DFT results

compound; space group; case; theory; remark; result; experiment
ordered AlP0.5As0.5; P-4m2, tetragonal; tellurium replacing phosphorus (Te(P)), substituted fraction x = 1/8; mBJ; -; "computed max. energy gap near E_F 2.087 eV; computed ε(lowest unoccupied) − ε(highest occupied) 0.000 eV"; -
Ge2 Hf1 O8 Zr1; I-4, tetragonal; neutral oxygen vacancy defect (Vac(O)) (site 1 of 2), 24 atoms/cell; DFT (PBE); -; "computed max. energy gap near E_F 2.629 eV; computed ε(lowest unoccupied) − ε(highest occupied) 2.629 eV"; -
GaBNP; P-6m2; C substituting for N, 1 in 9; HSE06@PBE; -; "computed max. energy gap near E_F 0.651 eV; computed ε(lowest unoccupied) − ε(highest occupied) 0.651 eV; net spin magnetization integrated over the cell 1 Bohr magnetons; highest spin moment of any atom 0.217 Bohr magnetons"; -
ZrSnO4; P-3m1; Cl substituting for O (next to 3 Sn), 1 in 16; PBE+D3(BJ); -; "computed max. energy gap near E_F 1.899 eV; computed ε(lowest unoccupied) − ε(highest occupied) 0.000 eV"; -
scheelite lutetium orthovanadate; -; neutral oxygen vacancy defect (Va(O)), 24 atoms/cell; rSCAN; -; "computed max. energy gap near E_F 1.852 eV; computed ε(lowest unoccupied) − ε(highest occupied) 0.000 eV"; undoped LuVO4 (I41/amd): band gap 3.8 eV (single crystal)
As1 In3 P2; I-4m2, tetragonal; -; HSE06@PBE; -; "computed max. energy gap near E_F 0.922 eV; computed ε(lowest unoccupied) − ε(highest occupied) 0.922 eV"; -
monoclinic zirconia; P21/c, monoclinic; -; HSE06@PBE; -; "computed max. energy gap near E_F 5.554 eV; computed ε(lowest unoccupied) − ε(highest occupied) 5.554 eV"; band gap 5.5 eV
ilmenite-type lithium niobate; R-3, rhombohedral; fluorine replacing oxygen (F(O)), substituted fraction x = 1/24; DFT (PBE); -; "computed max. energy gap near E_F 3.191 eV; computed ε(lowest unoccupied) − ε(highest occupied) 0.305 eV"; undoped LiNbO3 (trigonal, R3c): band gap 4.0 eV
ordered Si0.75Ge0.25O2; C2, monoclinic; neutral silicon vacancy defect (Vac(Si)) (site 2 of 2), 48 atoms/cell; PBE0@PBE; -; "computed max. energy gap near E_F 3.244 eV; computed ε(lowest unoccupied) − ε(highest occupied) 2.403 eV; net spin magnetization integrated over the cell 4 Bohr magnetons; highest spin moment of any atom 0.543 Bohr magnetons"; -
Ba1 O6 Sr1 Ti1 Zr1; F-43m, cubic; neutral strontium vacancy defect (Vac(Sr)), 40 atoms/cell; DFT (PBEsol); -; "computed max. energy gap near E_F 2.599 eV; computed ε(lowest unoccupied) − ε(highest occupied) 0.000 eV"; -
Br2 Cd1 P2 Y2; R3m, rhombohedral; selenium replacing bromine (Se(Br)) (3-fold site), 25% Se-doped; SCAN; -; "computed max. energy gap near E_F 0.578 eV; computed ε(lowest unoccupied) − ε(highest occupied) 0.000 eV"; -
In2 N8 Sc5 Y1; R3m, rhombohedral; -; HSEsol; -; "computed max. energy gap near E_F 1.631 eV; computed ε(lowest unoccupied) − ε(highest occupied) 1.631 eV"; -
Mg1 O3 Zn2; Cmc21, orthorhombic; -; HSE06@PBE; -; "computed max. energy gap near E_F 3.254 eV; computed ε(lowest unoccupied) − ε(highest occupied) 3.254 eV"; Mg1 O3 Zn2 (alloy, P63mc): band gap 3.99 eV (film, optical transmission)
ordered In0.5Ga0.5N; Cm, monoclinic; phosphorus replacing nitrogen (P(N)) (site 6 of 6), substituted fraction x = 1/18; RPBE; -; "computed max. energy gap near E_F 0.325 eV; computed ε(lowest unoccupied) − ε(highest occupied) 0.325 eV"; In0.5Ga0.5N (alloy, wurtzite, P63mc): band gap 1.75 eV (film, 295 K, optical absorption)
chalcopyrite MgSiN2; I-42d; -; HSEsol; -; "computed max. energy gap near E_F 4.661 eV; computed ε(lowest unoccupied) − ε(highest occupied) 4.661 eV"; MgSiN2 (wurtzite-type superstructure, orthorhombic, Pna21): band gap 5.6 eV (powder, X-ray absorption and emission spectroscopy)
InGa3Al2N6; P3m1; neutral In-on-Ga antisite (site 1 of 3), 36-atom cell; DFT (PBEsol); -; "computed max. energy gap near E_F 0.919 eV; computed ε(lowest unoccupied) − ε(highest occupied) 0.919 eV"; -
willemite-II silicon nitride; -; neutral lithium interstitial defect (Li(i)), 28 atoms/cell; RPBE; -; "computed max. energy gap near E_F 3.606 eV; computed ε(lowest unoccupied) − ε(highest occupied) 0.000 eV"; undoped Si3N4 (Fd-3m): band gap 4.85 eV (powder, soft X-ray emission and absorption)
ordered Sn0.5Ge0.5O; P4/nmm, tetragonal; -; HSE06@PBE; -; "computed max. energy gap near E_F 1.752 eV; computed ε(lowest unoccupied) − ε(highest occupied) 1.752 eV"; -
ordered Ge0.5Si2.5N4; Pm, monoclinic; neutral nitrogen vacancy defect (Vac(N)) (site 8 of 8), 28 atoms/cell; DFT (r2SCAN); doubtful; computed max. energy gap near E_F 2.006 eV; -
edgarbaileyite (Hg6Si2O7); -; cadmium replacing mercury (Cd(Hg)) (site 2 of 2), 16.7% Cd-doped; HSE06@PBE; -; "computed max. energy gap near E_F 1.762 eV; computed ε(lowest unoccupied) − ε(highest occupied) 1.762 eV"; -
Bi1 Sb1 Se2 Te1; R3m, rhombohedral; bromine replacing tellurium (Br(Te)), substituted fraction x = 1/7; r2SCAN+D3(BJ); -; "computed max. energy gap near E_F 0.643 eV; computed ε(lowest unoccupied) − ε(highest occupied) 0.000 eV"; undoped Bi1 Sb1 Se2 Te1 (tetradymite solid solution, R-3m): band gap 0.3 eV (77 K, scanning tunneling spectroscopy)
stishovite (SiO2); P42/mnm; neutral Si vacancy, 48-atom cell; DFT (PBEsol); doubtful: the moment doesn't fit the electron count, so bands are partly filled on this k-mesh; "computed max. energy gap near E_F 5.319 eV; computed ε(lowest unoccupied) − ε(highest occupied) 0.000 eV"; undoped SiO2 (P42/mnm): optical gap 8.75 eV (single crystal, 290 K, optical absorption threshold)
S1 Se1 Te4 Y4; Imm2, orthorhombic; iodine replacing tellurium (I(Te)) (site 1 of 2), substituted fraction x = 1/12; DFT (r2SCAN); -; "computed max. energy gap near E_F 1.242 eV; computed ε(lowest unoccupied) − ε(highest occupied) 0.000 eV"; -
Ge2SSe; Pmn21; neutral Se-on-S antisite, under +2.4% of biaxial strain in the (010) plane (on the ordered crystal's own axes), 32-atom cell; HSE06@PBE; -; "computed max. energy gap near E_F 1.647 eV; computed ε(lowest unoccupied) − ε(highest occupied) 1.647 eV"; undoped Ge2SSe (alloy, Pnma): band gap 1.28 eV (optical absorption)